r²SCAN gives a neutral Cu-on-Mg antisite in MgAu5Cu4 (P4/mmm) (40-atom cell) an average outward displacement of the defect's nearest neighbors of -0.036 Å and a maximum displacement of a host atom from its unrelaxed position of 0.141 Å.
GGA-PBEsol gives VH4O2Cl2 (C2/m, no. 12) (remark: not the ground state; doubtful) a length of lattice vector a of 7.228 Å.
HLE17 gives P substituting for Bi in FrRb2Au3Bi2 (R-3m) (1 in 8) a computed widest DOS gap near the Fermi level EF of 1.528 eV and a computed energy of the lowest unoccupied state relative to the highest occupied state of 1.528 eV.
r²SCAN gives the (010) surface plane of TaPd2 intermetallic (Immm, no. 71) (7.7-Å-thick slab) a mean nearest-neighbour distance of 2.715 Å, a film thickness (nucleus to nucleus) of 5.763 Å and a minimum interatomic distance of 2.681 Å.
PET-OMAD-S (machine-learned potential) gives an In-on-Ge substitution (In_Ge) (next to 2 Ge, 3 Si, 3 Ti and 2 Zr) in Ti3ZrGe3Si5 (P2, no. 3) (substituted fraction x = 1/9) a substitution energy of 1.4 eV.
r²SCAN gives SrCa5V4O14 (strontium calcium vanadium oxide) (Amm2, no. 38) a volume of 12 Å³/atom.
r²SCAN gives the (0001) surface plane of RuPt2Al4 intermetallic (R-3m, no. 166) (13.7-Å-thick slab) a mean nearest-neighbour distance of 2.546 Å, a film thickness (nucleus to nucleus) of 11.93 Å and a minimum interatomic distance of 2.510 Å.
SevenNet-l3i5+D3(BJ) (machine-learned potential) gives PtSnS4 (C2/m) a Voigt–Reuss–Hill shear modulus of 20.59 GPa, a VRH Young's modulus of 53.73 GPa and a VRH Poisson's ratio of 0.304.
BEEF-vdW predicts that the (100) surface plane of Pt5Al intermetallic (C2/m, no. 12) (11.5-Å-thick slab) (remark: doubtful: it includes the strain energy of another functional's geometry) has a surface energy of 1.5 J m⁻².
GGA-PBEsol gives a Fe-on-vanadium substitution (Fe_V) in VPt9Pd2 intermetallic (P4/mmm, no. 123) (substituted fraction x = 1/4) a substitution energy of 1.2 eV.
r2SCAN+D3(BJ) gives Pb2CGe (11-20) (R3m, no. 160) (6.1-Å-thick slab) an electronic density of states near the Fermi level (within about 0.2 eV) of 0.316 states/eV per atom.
DFT-LDA predicts that Mo3S2SeTe3 (Cm, no. 8) has a directionally averaged hole effective mass (harmonic mean) of 1.094 m_0.
DFT-LDA predicts that a neutral O vacancy (V_O) (site 3 of 3) in SrCaAl4O8 (strontium calcium aluminum oxide) (Imm2, no. 44) (42-site supercell, all Δμ = 0 relative to the elemental phases) (remark: doubtful: it includes the strain energy of another functional's geometry) has a formation enthalpy of 6.9 eV.
HSE predicts that P substituting for O in delafossite CuInO2 (R-3m) (1 in 14) has a computed widest DOS gap near the Fermi level EF of 1.280 eV, a computed energy of the lowest unoccupied state relative to the highest occupied state of 0.000 eV, a net magnetic moment of the simulation cell (spin only) of 1 μ_B and a maximum site-projected spin moment of 0.223 μ_B.
DFT-LDA predicts that BaFeP (barium iron phosphide) (P4/nmm, no. 129) has an electronic density of states near the Fermi level (within about 0.4 eV) of 0.787 states/eV per atom.
BEEF-vdW predicts that a neutral H interstitial (H_i) in Ba2Au3Cu intermetallic (Fmmm, no. 69) (36-site supercell, all Δμ = 0 relative to the elemental phases) (remark: doubtful: it includes the strain energy of another functional's geometry) has a formation enthalpy of 0.2 eV.
r2SCAN+rVV10 gives the (11-20) surface plane of CoRhF6 (cobalt rhodium fluoride) (R-3, no. 148) (5.0-Å-thick slab) (remark: doubtful: the reference from which the result counts may be unsound) a surface energy of 1.0 J m⁻².
HSE12 predicts that a neutral Mg vacancy in Mg2YCu9 (C2/m) (36-atom cell) has an electronic density of states near the Fermi level (within about 0.4 eV) of 0.298 states/eV per atom.
MACE-MPA-0 (machine-learned potential) gives RbLi2AcBi2 intermetallic (P-3m1, no. 164) (remark: without LO-TO splitting) a maximum zone-center phonon frequency (no LO-TO splitting) of 305 cm-1.
PET-MAD-S 1.6 (machine-learned potential) gives a Ba-on-La substitution (Ba_La) (next to 2 As, 1 Sb and 3 Te) in La6Sb2AsTe3 (P-1, no. 2) (substituted fraction x = 1/18) a substitution energy of -0.1 eV.
GGA-PBEsol gives O substituting for F in CuRhF6 (P-31c) (8.33% O) (remark: doubtful: the cells may be in different spin or electronic states, so their differences needn't come from the stated change) a net magnetic moment of the simulation cell (spin only) of 3 μ_B and a maximum site-projected spin moment of 0.767 μ_B.
r²SCAN predicts that a neutral Sb antisite on the In site (Sb_In) (site 2 of 2) in InAl2Sb3 (indium aluminum antimonide) (Pm, no. 6) (48-atom simulation cell) has a computed widest DOS gap near the Fermi level EF of 0.403 eV and a computed energy of the lowest unoccupied state relative to the highest occupied state of 0.366 eV.
GGA-PBEsol predicts that a Na-on-La substitution (Na_La) in LaNiO3 (lanthanum nickel oxide) (R-3c, no. 167) (substituted fraction x = 1/8) has a length of lattice vector a of 5.380 Å, a unit cell dimension c of 12.93 Å, an avg. dopant–NN distance (9 neighbors) of 2.667 Å and a ΔV/V (per-atom volumes) of -1.186 %.
Experiment gives undoped Sr2InTaO6 (P21/c) a band gap of 3.84 eV (powder, diffuse reflectance). evGW0@r2SCAN predicts that S substituting for O (3-fold site) in Sr2InTaO6 (C2/m) (1 in 24) has a computed widest DOS gap near the Fermi level EF of 5.538 eV and a computed energy of the lowest unoccupied state relative to the highest occupied state of 5.538 eV.
Experiment gives Mg2GeO4 (spinel, Fd-3m) a refractive index of 1.768 (at 589 nm). r²SCAN predicts that magnesium orthogermanate (I41/amd, no. 141) has a reflectance at 589 nm of 8.029 %, a real part of the complex refractive index at 589 nm of 1.791, an extinction coefficient κ (λ = 589 nm) of 0.000 and a real part of the complex refractive index at 193 nm of 1.997.
r²SCAN predicts that the (10-10) surface of TiTaC2 (P-3m1) (6.3 Å film) has an electronic density of states near the Fermi level (within about 0.2 eV) of 0.312 states/eV per atom.
WC gives K2HF (10-10) (R-3m, no. 166) (6.7-Å-thick slab) (remark: doubtful: it includes the strain energy of another functional's geometry) a surface energy of 0.4 J m⁻².
GGA-PBEsol predicts that Nb6MoCr intermetallic (I4/mmm, no. 139) has a length of lattice vector a of 4.505 Å, a unit cell dimension c of 12.93 Å, a density of 8.926 g/cm3, a mean nearest-neighbour distance of 2.747 Å and a minimum interatomic distance of 2.730 Å.
PET-OMAD-S (machine-learned potential) gives a neutral Si vacancy (V_Si) (3-fold site) in Y2Au2Si3 (yttrium gold silicide) (P21/m, no. 11) (28-site supercell, all Δμ = 0 relative to the elemental phases) a formation enthalpy of 1.1 eV.
HISS+SOC predicts that the (110) surface of Cs2Zn2STe2 (C2/m) (8.2 Å film) has an electron affinity (EA) of 1.3 eV.
DFT-LDA predicts that Pb2TiSnO6 (lead titanium tin oxide) (I4mm, no. 107) has a computed energy band gap of 2.3 eV.
GGA-PBEsol gives the (001) surface plane of BaAuGe2 (barium gold germanide) (Cmcm, no. 63) (4.5-Å-thick slab) a work function Φ of 3.2 eV.